| Formula | Space group | Case | Method | Atomic volume [Å^3/atom] | experiment |
|---|---|---|---|---|---|
| Li3Sb17S27 | P1 | - | r2SCAN+rVV10 | 24.3 | - |
| MgMnHf2O6 | R3 | - | r2SCAN+U | 11.8 | - |
| Nb7Ga | Im-3m | - | r²SCAN | 17.6 | - |
| Sm2Rh3Zn | R-3m | - | r²SCAN | 18.0 | - |
| ScNi5 | P6/mmm | - | r²SCAN | 12.5 | volume = 12.34 Å³/atom (diffraction) |
| zinc aluminate spinel | Fd-3m | - | HSE06 | 9.4 | volume = 9.44 Å³/atom (diffraction) |
| AgCuCdSiSe4 | Pc | - | r2SCAN+rVV10 | 23.6 | - |
| Cu2Ta4O11 | C2/c | - | HSE06 | 12.2 | - |
| BaSrNi | P21/m | - | r2SCAN+rVV10 | 40.4 | - |
| Sc2Ni3Si | P63/mmc | - | r²SCAN | 13.6 | - |
| Cu3Ag2 | P4/nmm | - | r²SCAN | 13.8 | - |
| ScCoC2 | P4/nmm | - | r2SCAN+rVV10 | 9.9 | - |
| ordered Mn2Ga0.5Al0.5 | C2/m | spin-paired calculation | r²SCAN | 11.5 | - |
| Y5SbTe4 | I4/m | - | r2SCAN+rVV10 | 29.1 | - |
| Ca16SnV15O48 | P-1 | - | r2SCAN+U | 10.9 | - |
| MgTeO4 | P2/c | - | HSE06 | 11.0 | - |
| BiPdS | P213 | - | r2SCAN+rVV10 | 21.0 | - |
| Cu2SiSe3 | Cc | - | HSEsol | 20.3 | - |
| Rb2ZnSnSe4 | I-42m | - | r²SCAN | 29.6 | - |
| PrBi (praseodymium bismuthide) | Fm-3m | - | r²SCAN | 35.2 | - |
| (NH4)8(TeBr5F)(TeBr6)3 | P4mm | - | HSE06+D3 | 17.3 | - |
| Dy3Pd3Pb3H | P-62c | spin-paired calculation | r²SCAN | 20.4 | - |
| Pd2AuSn2 | P3m1 | - | LDA | 18.6 | - |
| MnNiAl2 | I4/mmm | - | r²SCAN | 12.7 | - |